Calculated properties

rhombohedral ordered Cs$_{0.5}$RbNa$_{1.5}$As (R-3m); PBEsol; volume per atom: 37 Å3/atom
orthorhombic Sr$_2$HfSe$_4$ (Pbam); PBEsol; v$_t$ (polycrystal): 2.099 km/s; Θ$_D$ (elastic): 231.1 K
tetragonal CuAg (I4$_1$/amd); r2SCAN; density of electronic states g(E) within roughly 0.2 eV on either side of the Fermi level: 0.281 states/eV per atom; average electron speed at the Fermi level: 11.89 10⁵ m/s; ħω_p (directional average): 9.204 eV; Drude ħω_p (ab-plane component): 9.201 eV; c-axis Drude plasma frequency: 9.209 eV; mean ρ$_0$ × λ over crystal directions: 7.647 10⁻¹⁶ Ω m²
monoclinic BaSrScTaO$_6$ (Cm); r2SCAN; calculated lowest direct band-gap energy E$_{dir}$: 3.810 eV
rhombohedral KBiSe$_2$ (R3m); r2SCAN; volume per atom: 31 Å3/atom [lab value: KBiSe2 (R-3m): volume = 30.22 Å³/atom (298 K, diffraction)]
tetragonal ScGaAlN$_3$ (I4mm); r2SCAN; length of lattice vector a: 3.056 Å; length of lattice vector c: 12.65 Å; density: 5.165 g cm⁻³; average nearest-neighbor distance: 2.029 Å; shortest Al nearest-neighbour distance: 1.977 Å; longest Al–neighbour distance in the first coordination sphere: 2.161 Å
Ag2HgGeSe4 (I-42m); PBEsol; bulk modulus B$_0$: 56 GPa
orthorhombic ordered Mg$_{0.25}$Zn$_{0.75}$S$_{0.75}$Se$_{0.25}$ (Amm2), -1% biaxial strain in the (001) plane; LDA; calculated lowest direct band-gap energy E$_{dir}$: 1.693 eV